How well do first-principles methods describe tetragonal YPO4?

Bulk modulus
- calculated, PET-OMAD-S (machine-learned potential): 142.8 GPa
- calculated, SevenNet-l3i5 (machine-learned potential): 134 GPa
- calculated, AFQMC on the volume (with the RPA's size correction): 146.1 GPa
- calculated, DFT-r2SCAN: 149 GPa
- calculated, DFT-PBEsol: 146.7 GPa
- calculated, r2SCAN+rVV10: 156 GPa
- calculated, DFT-PBE: 132 GPa
- measured: 132 GPa (zircon, ultrasound)
- measured: 149 GPa (zircon, 300 K, synchrotron powder XRD)

Static dielectric constant
- calculated, DFT-PBE: 9.485
- calculated, DFT-r2SCAN: 8.59
- calculated, DFT-HSE06: 8.6
- calculated, r2SCAN0: 8
- calculated, DFT-PBEsol: 9
- measured: 8.1 (xenotime, natural mineral)